| Compound | Space group | Functional | Result | experiment |
|---|---|---|---|---|
| BaBi3 | Pm-3m | r2SCAN+rVV10 | current spin polarisation (positive for majority spin) 0.0 % | - |
| elpasolite Cs2KInF6 | Fm-3m, cubic | HSE | calculated smallest direct gap 8.03 eV | - |
| InSBr | Pmmn | optB86b-vdW | formation enthalpy -0.7 eV per atom | - |
| Li3BaC2 | C2/m, monoclinic | GGA-PBEsol | mass per unit volume 2.60 g/cm^3; DOS(E_F) 0.28 per eV per atom | - |
| TiSnSb | Fddd, orthorhombic | r²SCAN | formation enthalpy -0.3 eV per atom | - |
| Cr2(CN2)3 | R-3c | HSE | calculated energy band gap 3.0 eV | - |
| TeO2 | Pnma, orthorhombic | HSE | calculated energy band gap 4.2 eV | TeO2 (P41212): band gap = 3.58 eV (powder, 295 K, diffuse reflectance) |
| CaPt3 | Pm-3m | GGA-PBE | formation enthalpy -0.6 eV per atom | - |
| BaZnTh2N4 | R-3m | r2SCAN+rVV10 | atomic volume 20 A^3/atom | - |
| KY(CN2)2 | R-3m, rhombohedral | r²SCAN | formation enthalpy -0.8 eV per atom | - |
| Pd9In2Sn | P4/mmm, tetragonal | r²SCAN | width of the photon-energy range with indefinite permittivity 0.00 eV; metric chroma (C*) 4; CIELAB L* 85; CIE a* 1; CIE 1976 colour parameter b* 4; lowest principal plasma energy 4.07 eV | - |
| LiSrWN3 | Cc | at 0 K, r2SCAN | largest clamped electro-optic coefficient 4.28 pm/V; maximum clamped electro-optic figure of merit n³r 43.9 pm/V; clamped (n³r/ε)_max with ε along the field 3.98 pm/V | - |